Computed values

AgPt3 (space group Pmm2) by SevenNet-l3i5 (machine-learned potential) => V/N 16.2 Å³/atom; vs experiment: AgPt3 (Pm-3m): volume 14.83 Å³/atom (diffraction)
Ni6AlZr (space group P4/mmm) by DFT (PBEsol) => V/N 11.8 Å³/atom